PBEsol predicts that ordered Cd₀.₅Hg₀.₅Te (P4̄m2, no. 115) (3 GPa) has a cell length a of 4.512 angstrom, a lattice parameter c of 6.354 angstrom, a density of 7.292 g cm⁻³, a mean distance to the closest neighbouring atom of 2.757 angstrom, a shortest Hg–X distance (X in the first shell) of 2.765 angstrom and a longest Hg–X distance (X = first-shell neighbor) of 2.765 angstrom.
PBE predicts that LiAg₃O₂ (Ibam, no. 72) (+1% isotropic strain within the (001) plane) has a cell length a of 6.126 angstrom, a lattice parameter b of 10.11 angstrom, a lattice parameter c of 5.696 angstrom, a density of 6.830 g cm⁻³, a mean distance to the closest neighbouring atom of 2.107 angstrom and a shortest O–X distance (X in the first shell) of 2.062 angstrom. Experimentally, LiAg3O2 (Ibam) has a = 5.974, b = 9.945, c = 5.694 Å (diffraction, on the paper's own axes). Experimentally, unstrained LiAg3O2 (Ibam) has a density of 7.04 g/cm³.
PBE predicts that W₂MoGe₂Si₄ (Cm, no. 8) has a cell length a of 12.66 angstrom, a lattice parameter b of 3.267 angstrom, a lattice parameter c of 8.006 angstrom, a density of 9.338 g cm⁻³, a mean distance to the closest neighbouring atom of 2.617 angstrom and a lattice parameter β (conventional cell) of 129.2 degrees.
PBE predicts that LaScAl₂O₆ (P4/mmm, no. 123) (5 GPa) has a cell length a of 3.703 angstrom, a lattice parameter c of 7.392 angstrom, a density of 5.470 g cm⁻³, a mean distance to the closest neighbouring atom of 1.985 angstrom, a shortest Sc–X distance (X in the first shell) of 2.557 angstrom and a longest Sc–X distance (X = first-shell neighbor) of 2.618 angstrom.
PBEsol gives ScInGaAlO₆ (R3, no. 146) a cell length a of 5.169 angstrom, a lattice parameter c of 13.75 angstrom, a density of 5.520 g cm⁻³, a mean distance to the closest neighbouring atom of 1.965 angstrom, a shortest In–X distance (X in the first shell) of 2.083 angstrom and a longest In–X distance (X = first-shell neighbor) of 2.289 angstrom.
PBEsol gives BaBiO₂Br (I4mm, no. 107) (ε_[110] = -2%, uniaxial) a cell length a of 4.025 angstrom, a lattice parameter c of 13.61 angstrom, a density of 6.905 g cm⁻³, a mean distance to the closest neighbouring atom of 2.534 angstrom, a shortest Bi–X distance (X in the first shell) of 2.235 angstrom and a longest Bi–X distance (X = first-shell neighbor) of 2.235 angstrom.
LDA gives CoNiGeSi (Pmc2₁, no. 26) a cell length a of 3.227 angstrom, a lattice parameter b of 5.732 angstrom, a lattice parameter c of 5.185 angstrom, a density of 7.560 g cm⁻³, a mean distance to the closest neighbouring atom of 2.262 angstrom and a shortest Ni–X distance (X in the first shell) of 2.293 angstrom.
PBE gives V₄Co₁₁Si₅ (R3̄m, no. 166) a cell length a of 3.997 angstrom and a lattice parameter c of 48.94 angstrom.